crystal & space group & case & lab value & theory & remark & result \\
\hline
CaGe2O5 & Pbam & B substituting for Ge (5-fold site), 1 in 8 & - & PBE0 & doubtful & theoretical max. energy gap near E$_{F}$ 2.818 eV \\
Ga$_{2}$NP & P$\bar{4}$m2 & As incorporated on the N sublattice, 1/8 substitution & - & GGA-PBEsol & - & theoretical max. energy gap near E$_{F}$ 0.494 eV; theoretical electronic gap between occupied and empty levels 0.494 eV \\
Bi$_{2}$S$_{3}$O$_{12}$ & C2/c & As incorporated on the Bi sublattice, 1/4 substitution & - & DD-r2SCANH & - & theoretical max. energy gap near E$_{F}$ 7.612 eV; theoretical electronic gap between occupied and empty levels 7.612 eV \\
Cd$_{3}$HgTe$_{4}$ & I$\bar{4}$2m & Sb incorporated on the Te sublattice, 1/16 substitution & Cd0.75Hg0.25Te (alloy, F-43m): optical gap = 1.03 eV (film, electrodeposited, annealed at 300 C, optical absorption) & HSE & - & theoretical max. energy gap near E$_{F}$ 0.916 eV; theoretical electronic gap between occupied and empty levels 0.000 eV \\
Hf$_{2}$SnS$_{4}$Se$_{2}$ & P$\bar{3}$m1 & - & - & HSE06+D3(BJ) & - & theoretical max. energy gap near E$_{F}$ 1.069 eV; theoretical electronic gap between occupied and empty levels 1.069 eV \\
As$_{2}$SSe$_{2}$ & P$\bar{1}$ & Si incorporated on the As sublattice (next to 3 Se), 1/12 substitution & undoped As2SSe2 (amorphous): optical gap = 1.62 eV (298 K, photon energy where absorption coefficient is about 8 cm-1, optical transmission) & HSE06+D3(BJ) & - & theoretical max. energy gap near E$_{F}$ 0.487 eV; theoretical electronic gap between occupied and empty levels 0.000 eV \\
Ni3V2O8 & Cmce & Li substituting for V, 1 in 4 & undoped Ni3V2O8 (Kagome staircase, Cmce): band gap = 2.29 eV (single crystal, 300 K, optical absorption) & HSE & - & theoretical max. energy gap near E$_{F}$ 0.530 eV; theoretical electronic gap between occupied and empty levels 0.436 eV; total magnetization of the cell 10 μB; maximum site-projected spin moment 1.722 μB \\
Sc$_{2}$MnS$_{4}$ & Fd$\bar{3}$m & neutral Sc-on-Mn antisite defect, supercell size: 28 atoms & - & B1WC & not the ground state; doubtful: the moment doesn't fit the electron count, so bands are partly filled on this k-mesh & theoretical max. energy gap near E$_{F}$ 1.835 eV; theoretical electronic gap between occupied and empty levels 0.000 eV; total magnetization of the cell 15 μB; maximum site-projected spin moment 4.392 μB \\
ZrS$_{2}$I$_{2}$ & - & Se incorporated on the I sublattice in a sheet, 1/12 substitution & - & HSE12 & - & theoretical max. energy gap near E$_{F}$ 1.720 eV; theoretical electronic gap between occupied and empty levels 1.720 eV; total magnetization of the cell 1 μB; maximum site-projected spin moment 0.491 μB \\
In4Se3S & Imm2 & As substituting for Se (site 1 of 3), 1 in 12 & - & r2SCAN+rVV10 & - & theoretical max. energy gap near E$_{F}$ 0.480 eV; theoretical electronic gap between occupied and empty levels 0.000 eV \\
ZnAl$_{2}$O$_{4}$ spinel & Fd$\bar{3}$m & Ag incorporated on the Zn sublattice, 1/8 substitution & - & HSE & - & theoretical max. energy gap near E$_{F}$ 4.019 eV; theoretical electronic gap between occupied and empty levels 0.961 eV; total magnetization of the cell 1 μB; maximum site-projected spin moment 0.501 μB \\
Zn$_{3}$Ta$_{2}$O$_{8}$ & C2/c & Bi incorporated on the Zn sublattice (site 1 of 2), 1/6 substitution & undoped Zn3Ta2O8 (C2/c): band gap = 4.5 eV (powder, UV-Vis diffuse reflectance) & HISS & - & theoretical max. energy gap near E$_{F}$ 3.466 eV; theoretical electronic gap between occupied and empty levels 1.500 eV; total magnetization of the cell 1 μB; maximum site-projected spin moment 0.191 μB \\
Cd3ZnS4 & Cc & - & - & HSE & - & theoretical max. energy gap near E$_{F}$ 2.277 eV; theoretical electronic gap between occupied and empty levels 2.277 eV \\
CdHg$_{5}$STe$_{5}$ & Cm & neutral Hg vacancy defect (site 4 of 5), supercell size: 36 atoms & - & HSE & doubtful: the run may have ended in a false, metastable or unconverged electronic or spin state & theoretical max. energy gap near E$_{F}$ 0.337 eV; theoretical electronic gap between occupied and empty levels 0.000 eV \\
TiS$_{3}$ & P2$_{1}$/m & Ge incorporated on the S sublattice (site 2 of 3), 1/24 substitution & undoped TiS3 (P21/m): band gap = 1.3 eV & DSH & - & theoretical max. energy gap near E$_{F}$ 0.560 eV \\
TiPtS$_{2}$Se$_{2}$ & Pm & - & - & DD-r2SCANH+SOC & - & theoretical max. energy gap near E$_{F}$ 0.860 eV; theoretical electronic gap between occupied and empty levels 0.860 eV \\
Ga$_{2}$Se$_{3}$ & C2/m & - & Ga2Se3 (β, Cc): band gap = 1.96 eV (300 K, indirect, electroabsorption) & mBEEF & - & theoretical max. energy gap near E$_{F}$ 1.644 eV; theoretical electronic gap between occupied and empty levels 1.644 eV \\
Mo4Se5Te3 & Pm & S substituting for Te (site 2 of 3), 1 in 6 & - & r2SCAN+D3(BJ) & - & theoretical max. energy gap near E$_{F}$ 0.881 eV; theoretical electronic gap between occupied and empty levels 0.881 eV \\
Rb$_{4}$MnBr$_{6}$ & R$\bar{3}$c & - & - & r2SCAN0 & - & theoretical max. energy gap near E$_{F}$ 5.561 eV; theoretical electronic gap between occupied and empty levels 5.561 eV; maximum site-projected spin moment 4.723 μB \\
Ga$_{2}$Al$_{2}$P$_{3}$Sb & Amm2 & As incorporated on the Sb sublattice, 1/4 substitution & - & GGA-PBEsol & - & theoretical max. energy gap near E$_{F}$ 0.445 eV; theoretical electronic gap between occupied and empty levels 0.445 eV \\
Ag$_{2}$TeS$_{2}$Se & Cc & Po incorporated on the Te sublattice, 1/8 substitution & - & M05 & - & theoretical max. energy gap near E$_{F}$ 3.286 eV; theoretical electronic gap between occupied and empty levels 3.286 eV \\
rocksaline MgMoN$_{2}$ & - & Bi incorporated on the Mg sublattice, 1/8 substitution & - & mBJ & - & theoretical max. energy gap near E$_{F}$ 0.762 eV; theoretical electronic gap between occupied and empty levels 0.000 eV \\
MgCd2Cl6 & - & neutral Cl vacancy (next to 1 Cd and 2 Mg) in a sheet, 27-atom cell & - & HSEsol & - & theoretical max. energy gap near E$_{F}$ 3.047 eV; theoretical electronic gap between occupied and empty levels 1.407 eV; total magnetization of the cell 1 μB; maximum site-projected spin moment 0.291 μB \\
Al$_{2}$AsSb & Pm & Cd incorporated on the Al sublattice (site 5 of 6), 8.33% Cd doping & - & HSE & doubtful & theoretical max. energy gap near E$_{F}$ 0.657 eV; total magnetization of the cell 0.000 μB; maximum site-projected spin moment 0.000 μB \\
InRhF$_{6}$ & R$\bar{3}$ & Mn incorporated on the Rh sublattice, 1/4 substitution & - & HSE & doubtful & theoretical max. energy gap near E$_{F}$ 2.726 eV; total magnetization of the cell 4 μB \\
K4Zr5O12 & P-3m1 & Ba substituting for K (site 2 of 2), 1 in 8 & - & r2SCAN+D3(BJ) & - & theoretical max. energy gap near E$_{F}$ 3.239 eV; theoretical electronic gap between occupied and empty levels 0.000 eV \\
RuAl$_{2}$ & I4/mmm & Pb incorporated on the Ru sublattice, 1/16 substitution & undoped RuAl2 (Fddd): band gap = 0.3 eV (polycrystal, 95% dense, Arrhenius fit of resistivity above 500 K) & HISS+SOC & - & theoretical max. energy gap near E$_{F}$ 0.580 eV; theoretical electronic gap between occupied and empty levels 0.000 eV \\
InGa2P2Sb & Imm2 & Si substituting for P (next to 4 Ga), 1 in 10 & - & HSE & - & theoretical max. energy gap near E$_{F}$ 0.595 eV; theoretical electronic gap between occupied and empty levels 0.000 eV \\
CdZn2SeTe2 & I-4m2 & neutral Zn-on-Cd antisite, 30-atom cell & - & r²SCAN & - & theoretical max. energy gap near E$_{F}$ 1.300 eV; theoretical electronic gap between occupied and empty levels 1.300 eV \\
CaTiP2O8 & C2/m & neutral P vacancy, 36-atom cell & - & DD-r2SCANH & - & theoretical max. energy gap near E$_{F}$ 4.811 eV; theoretical electronic gap between occupied and empty levels 4.811 eV; total magnetization of the cell 1 μB; maximum site-projected spin moment 0.340 μB \\
AgCrO$_{3}$F & C2/m & S incorporated on the O sublattice (1-fold site), 1/12 substitution & - & DD-RSH-CAM & - & theoretical max. energy gap near E$_{F}$ 3.080 eV; theoretical electronic gap between occupied and empty levels 3.080 eV \\
RbCrCl$_{3}$ & C2/c & neutral H interstitial, supercell size: 40 atoms & - & LDA & not the ground state & theoretical max. energy gap near E$_{F}$ 0.237 eV; theoretical electronic gap between occupied and empty levels 0.237 eV \\